DFT results

- Sr2HfTiO6 [No. 99]: PBE (remark: doubtful) mean electron mass 0.71 m_e
- Cu2TaNbO6 [No. 146]: PBE density 7.289 g/cm³, mean distance to the nearest neighbour 1.985 Å, lattice constant a 5.225 Å, lattice constant c 14.37 Å, mean distance from the Cu site to its 6 nearest neighbours 2.448 Å
- In2Ga3PAs4 [No. 160]: PBEsol energy of formation -0.25 eV/atom
- rock-salt InN [No. 225]: r²SCAN computed smallest direct gap 1.287 eV; vs experiment: InN (P63mc): band gap = 0.7 eV (photoluminescence)